Simulation summary

## Rb2Zn2OS2 (C2/m)
vdW-DF3-opt1 results
computed width of the largest electronic gap close to EF: 2.125 eV
computed energy separation between the highest filled and lowest empty states: 2.125 eV

## Sc7AlN8 (Pmmm)
DD-PBE0 results
computed width of the largest electronic gap close to EF: 0.765 eV
computed energy separation between the highest filled and lowest empty states: 0.765 eV

## CsB3H3 (Fm-3m), neutral B vacancy, 28-atom cell
GGA-PBEsol results
computed width of the largest electronic gap close to EF: 1.673 eV
computed energy separation between the highest filled and lowest empty states: 0.398 eV

## BaLaCuS2Se (Cmcm)
HSE results
computed width of the largest electronic gap close to EF: 2.157 eV
computed energy separation between the highest filled and lowest empty states: 2.157 eV

## Ti2Sn2SSe7 (P3m1), neutral S-on-Se antisite (site 7 of 7), 36-atom cell
HSE06+D3(BJ) results
computed width of the largest electronic gap close to EF: 0.559 eV
computed energy separation between the highest filled and lowest empty states: 0.559 eV

## LaBrI2, Se(Br) defect in a sheet, 1 out of 8
HSE results
computed width of the largest electronic gap close to EF: 1.909 eV
computed energy separation between the highest filled and lowest empty states: 1.633 eV
total magnetic moment per cell: 1 Bohr magnetons
largest atomic spin magnetic moment: 0.690 Bohr magnetons

## Cu2InAlO4 (C2/m), neutral v(Cu) defect (site 1 of 3), 32-atom simulation cell
HSE results
computed width of the largest electronic gap close to EF: 1.816 eV
computed energy separation between the highest filled and lowest empty states: 0.091 eV
total magnetic moment per cell: 1 Bohr magnetons
largest atomic spin magnetic moment: 0.380 Bohr magnetons

## GeS2 (Fdd2), Zn(Ge) defect (site 1 of 2), 1 out of 12
GGA-PBEsol results
computed width of the largest electronic gap close to EF: 1.767 eV
computed energy separation between the highest filled and lowest empty states: 1.767 eV
experiment: undoped GeS2 (phase not stated): band gap 3.4 eV

## In2Ga4BP7 (Cm)
r²SCAN results
computed width of the largest electronic gap close to EF: 0.977 eV
computed energy separation between the highest filled and lowest empty states: 0.977 eV

## SnPtS2Se2 (C2)
HSE results
computed width of the largest electronic gap close to EF: 0.713 eV
computed energy separation between the highest filled and lowest empty states: 0.713 eV

## MgCu2GeTe4 (I-42m)
B3LYP results
computed width of the largest electronic gap close to EF: 1.292 eV
computed energy separation between the highest filled and lowest empty states: 1.292 eV

## GaF3 (Cmcm), neutral v(F) defect (site 2 of 4), 24-atom simulation cell
DD-r²SCANH results
computed width of the largest electronic gap close to EF: 6.477 eV
computed energy separation between the highest filled and lowest empty states: 3.921 eV
total magnetic moment per cell: 1 Bohr magnetons
largest atomic spin magnetic moment: 0.169 Bohr magnetons
experiment: undoped GaF3 (rhombohedral, R-3c): band gap 9.6 eV

## BaCu2S2 (I4/mmm), La substituting for Ba, 1 in 5
HSE results
remark: doubtful
computed width of the largest electronic gap close to EF: 0.801 eV
total magnetic moment per cell: 0.500 Bohr magnetons
largest atomic spin magnetic moment: 0.189 Bohr magnetons
experiment: undoped BaCu2S2 (phase not stated): band gap 2.3 eV

## In2GaAlSb4 (P-4m2), Si substituting for Ga, 1 in 4
HSE results
computed width of the largest electronic gap close to EF: 0.360 eV
computed energy separation between the highest filled and lowest empty states: 0.000 eV

## Pb2Sn2S3Se (P4mm), neutral S(Se) defect, 32-atom simulation cell
HISS results
remark: doubtful: the cells may differ in a second way, such as a distortion that only some of them made, so their differences needn't come from the stated change
computed width of the largest electronic gap close to EF: 0.908 eV

## CdGeO3 perovskite (Pnma)
HSE results
computed width of the largest electronic gap close to EF: 2.992 eV
computed energy separation between the highest filled and lowest empty states: 2.992 eV

## HgZn4SeTe4 (R3m), Al(Hg) defect, 1 out of 4
GGA-PBEsol results
computed width of the largest electronic gap close to EF: 0.323 eV
computed energy separation between the highest filled and lowest empty states: 0.000 eV

## Hg3Zn5S3Se5 (P3m1)
r²SCAN results
computed width of the largest electronic gap close to EF: 0.354 eV
computed energy separation between the highest filled and lowest empty states: 0.354 eV

## FrSbO3 (R-3), N(O) defect, 1 out of 18
RS-DDH results
remark: doubtful
computed width of the largest electronic gap close to EF: 4.491 eV

## M-type YTaO4
HSE results
computed width of the largest electronic gap close to EF: 5.667 eV
computed energy separation between the highest filled and lowest empty states: 5.667 eV
experiment: optical gap 5.0 eV (single crystal, absorption edge from Tauc plots of polarized transmittance)

## Ca2H3Br (P-3m1), neutral v(Ca) defect, 54-atom simulation cell
DD-r²SCANH results
remark: doubtful: the cell, or its vacuum, may be too small for this result
computed width of the largest electronic gap close to EF: 4.496 eV
computed energy separation between the highest filled and lowest empty states: 4.496 eV

## scheelite-type SrMoO4
DD-RSH-CAM results
computed width of the largest electronic gap close to EF: 6.833 eV
computed energy separation between the highest filled and lowest empty states: 6.833 eV

## CaSnO3 (R-3), Si(Sn) defect, 1 out of 8
r²SCAN results
computed width of the largest electronic gap close to EF: 3.684 eV
computed energy separation between the highest filled and lowest empty states: 3.684 eV
experiment: undoped CaSnO3 (R-3): band gap 4.4 eV (powder, optical absorption)

## sodalite-type Ca4Al6O13
DD-RSH-CAM results
computed width of the largest electronic gap close to EF: 7.750 eV
computed energy separation between the highest filled and lowest empty states: 7.750 eV